According to r2SCAN, Ni3GeB (No. 194) (remark: metallic, and in good metals electrons carry most of the heat) has a bulk over shear modulus of 2.57, a longitudinal sound speed of 6.12 km/s, a transverse sound speed of 3.10 km/s, a mean sound speed of 3.47 km/s, a Debye temperature of 473 K and a minimum lattice thermal conductivity of 1.4 W/(m K).

According to r2SCAN, Mg2SiO4 (dimagnesium silicate) (No. 122) has a bulk over shear modulus of 1.47, a longitudinal sound speed of 6.13 km/s, a transverse sound speed of 3.66 km/s, a mean sound speed of 4.05 km/s, a Debye temperature of 541 K and a minimum lattice thermal conductivity of 1.5 W/(m K). As measured, Mg2SiO4 (Pnma) has a mean speed of sound of 5.553 km/s (measured elastic constants) and a Debye temperature of 758 K (single crystal, from elastic constants, mean sound speed from measured single-crystal elastic constants). As measured, Mg2SiO4 (forsterite, Pnma) has a longitudinal speed of sound of 8.57 km/s (298 K, Voigt-Reuss-Hill average). As measured, Mg2SiO4 (β) has a transverse speed of sound of 5.73 km/s (298 K, isotropic average from elastic moduli).

According to r2SCAN, Ti2Ir5Si (No. 55) (remark: metallic, and in good metals electrons carry most of the heat) has a bulk over shear modulus of 1.95, a longitudinal sound speed of 5.56 km/s, a transverse sound speed of 3.07 km/s, a mean sound speed of 3.42 km/s, a Debye temperature of 422 K and a minimum lattice thermal conductivity of 1.1 W/(m K).

At the r2SCAN level, Ti2TaRu3 (No. 123) (remark: metallic, and in good metals electrons carry most of the heat) shows a bulk over shear modulus of 2.22, a longitudinal sound speed of 5.98 km/s, a transverse sound speed of 3.17 km/s, a mean sound speed of 3.54 km/s, a Debye temperature of 429 K and a minimum lattice thermal conductivity of 1.1 W/(m K).

According to r2SCAN+rVV10, Sr6TeSe2S3 (No. 12) has a bulk over shear modulus of 1.52, a longitudinal sound speed of 4.62 km/s, a transverse sound speed of 2.73 km/s, a mean sound speed of 3.03 km/s, a Debye temperature of 291 K and a minimum lattice thermal conductivity of 0.58 W/(m K).

At the r2SCAN level, Sr2Rh4SnGe3 (No. 115) (remark: metallic, and in good metals electrons carry most of the heat) shows a bulk over shear modulus of 2.89, a longitudinal sound speed of 4.58 km/s, a transverse sound speed of 2.23 km/s, a mean sound speed of 2.51 km/s, a Debye temperature of 277 K and a minimum lattice thermal conductivity of 0.70 W/(m K).

According to r2SCAN, CaRh5P2 (No. 71) (remark: metallic, and in good metals electrons carry most of the heat) has a bulk over shear modulus of 2.86, a longitudinal sound speed of 5.61 km/s, a transverse sound speed of 2.74 km/s, a mean sound speed of 3.08 km/s, a Debye temperature of 369 K and a minimum lattice thermal conductivity of 1.0 W/(m K).

At the r2SCAN+rVV10 level, C7H7BrN2O (No. 2) shows a bulk over shear modulus of 2.62, a longitudinal sound speed of 3.36 km/s, a transverse sound speed of 1.69 km/s, a mean sound speed of 1.89 km/s, a Debye temperature of 259 K and a minimum lattice thermal conductivity of 0.79 W/(m K).

At the r2SCAN+rVV10 level, CrMoSe2S2 (P-6m2) shows a bulk over shear modulus of 1.56, a longitudinal sound speed of 4.05 km/s, a transverse sound speed of 2.38 km/s, a mean sound speed of 2.64 km/s, a Debye temperature of 295 K and a minimum lattice thermal conductivity of 0.69 W/(m K).

According to r2SCAN, PbFCl-type lanthanum fluoroselenide (No. 129) has a bulk over shear modulus of 2.13, a longitudinal sound speed of 4.75 km/s, a transverse sound speed of 2.55 km/s, a mean sound speed of 2.85 km/s, a Debye temperature of 309 K and a minimum lattice thermal conductivity of 0.73 W/(m K).

At the r2SCAN level, K2Th(AsO4)2 (No. 14) shows a bulk over shear modulus of 1.63, a longitudinal sound speed of 4.26 km/s, a transverse sound speed of 2.47 km/s, a mean sound speed of 2.74 km/s, a Debye temperature of 330 K and a minimum lattice thermal conductivity of 0.83 W/(m K).

At the r2SCAN level, La2ScS3 (No. 164) (remark: metallic, and in good metals electrons carry most of the heat) shows a bulk over shear modulus of 2.03, a longitudinal sound speed of 5.37 km/s, a transverse sound speed of 2.93 km/s, a mean sound speed of 3.27 km/s, a Debye temperature of 343 K and a minimum lattice thermal conductivity of 0.78 W/(m K).